Ba2FeCl6 (Fm-3m, no. 225) by DFT-PBE → formation energy -1.91 eV per atom
Bi2Ge2Te5 (P3m1) by vdW-DF-cx → formation energy -0.15 eV per atom [lab value: Bi2Ge2Te5 (P-3m1): formation enthalpy -210 kJ/mol (powder, 298 K, EMF of concentration cells)]
dimanganese trioxide (Mn2O3) (C2/c, no. 15) by r2SCAN+rVV10 → formation energy -2.10 eV per atom [lab value: Mn2O3 (phase not stated): formation enthalpy -971.6 kJ/mol (298 K)]
BaGeH3 (C2/m) by DFT-HSE06 → formation energy -0.34 eV per atom
BaFe4O7 (P63/m, no. 176) by r2SCAN+U → formation energy -1.99 eV per atom
In2Ti3TeO12 (P1, no. 1) by DFT-r2SCAN → formation energy -2.40 eV per atom
CoOsTaO6 (P42nm, no. 102) by DFT-r2SCAN → formation energy -1.91 eV per atom
(C2H6SBr)2(TeBr6) (P-1, no. 2) by rev-vdW-DF2 → formation energy -0.19 eV per atom
Eu2(SO4)3 (C2, no. 5) by DFT-r2SCAN → formation energy -2.07 eV per atom
Ge2AsTe2 (R-3m, no. 166) by r2SCAN+rVV10 → formation energy -0.02 eV per atom
Ca3Cu2O4F2 (I4/mmm, no. 139) by DFT-r2SCAN → formation energy -2.61 eV per atom
Ba2PdI4 (P4/mmm, no. 123) by r2SCAN+rVV10 → formation energy -1.42 eV per atom
Sr2ZrCl8 (P21/c, no. 14) by r2SCAN+rVV10 → formation energy -2.51 eV per atom
Tl3Bi2Mn2Cl13 (Cm, no. 8) by DFT-r2SCAN → formation energy -1.27 eV per atom
Li4MgP2 (Pmm2) by DFT-r2SCAN → formation energy -0.80 eV per atom
CuMnSbO6 (C2/m, no. 12) by DFT-r2SCAN → formation energy -1.39 eV per atom
KYbO2 (P63/mmc, no. 194) by DFT (LDA) → formation energy -2.74 eV per atom
CrMnSb (P42/mmc, no. 131) by DFT-r2SCAN → formation energy -0.01 eV per atom
ZrNi4Al8 (R-3m, no. 166) by DFT-r2SCAN → formation energy -0.47 eV per atom
Fe2PdO6 (P312, no. 149) by r2SCAN+U → formation energy -0.98 eV per atom
HfNi (Fd-3m, no. 227) by DFT-r2SCAN → formation energy -0.09 eV per atom [lab value: HfNi (Cmcm): formation enthalpy -96.6 kJ/mol (298 K, direct synthesis calorimetry)]
CoNi2Be4B3 (Cmc21, no. 36) by DFT-PBE → formation energy -0.22 eV per atom
ZrTe3 (P21/m) by vdW-DF-cx → formation energy -0.73 eV per atom
SrMgP2Se6 (P-31c, no. 163) by HSEsol → formation energy -0.86 eV per atom